Simulation summary

Q: What does HSE06@PBE give for Zn4InAlO7 (P63/mmc)?
A: The calculated smallest direct gap is 2.928 eV.

Task: estimate the GW (G0W0 from PBEsol) result for wurtzite AlN (at 12 GPa).
Answer: calculated smallest direct gap 6.149 eV
Experiment gives AlN (wurtzite, P63mc) at ambient pressure a band gap of 6.2 eV (300 K, direct).

Task: estimate the GW (G0W0 from PBEsol) result for A-type Y2O3 (P-3m1).
Answer: calculated smallest direct gap 6.152 eV
As measured, Y2O3 (cubic, Ia-3) has a band gap of 5.6 eV.

Q: What does PBE0@PBE give for CdZn3O4 (Cm)?
A: The calculated smallest direct gap is 2.679 eV.
Experimentally, CdZn3O4 (alloy, P63mc) has a band gap of 2.46 eV (film, near-band-edge luminescence).